Simulation summary

## monoclinic ordered Ga₀.₆Al₀.₄P [Cm], neutral Ga antisite on the Al site (site 1 of 2), periodic cell with 30 atoms
HSE06@PBE results
calculated occupied-unoccupied gap: 2.218 eV

## LiPt7 [Fm-3m]
PBEsol results
DOS near EF (about ±0.4 eV): 0.966 states/eV per atom

## monoclinic molybdenum sulfide selenide [C2/m], free-standing 2D crystal, 2L
HSE06@PBE results
EA: 3.66 eV

## rhombohedral graphite (C) [R-3m]
rev-vdW-DF2 results
remark: doubtful: the pseudopotential, basis or grid may have caused an error
mean atomic volume: 8.7 Å³/atom
measured: volume 8.74 Å³/atom (diffraction)

## 3R-molybdenum diselenide [R3m]
r2SCAN+D3(BJ) results
mean atomic volume: 20.5 Å³/atom

## orthorhombic TaNbO₅ [Pmm2], neutral Nb antisite on the Ta site, 28 atoms per supercell, pure elements as reference
revPBE results
remark: doubtful: it includes the strain energy of another functional's geometry
E_f: 0.69 eV

## CoPd, film, in (001) orientation,, roughly 9 Å in thickness, a {311} face of the cubic parent, outermost palladium substituted with platinum
PBEsol results
calculated bandgap energy: 0.00 eV

## hexagonal Ag₃Cd [P6₃/mmc], neutral Ag antisite on the Cd site, periodic cell with 24 atoms
PBE results
remark: doubtful
DOS near EF (about ±0.4 eV): 0.328 states/eV per atom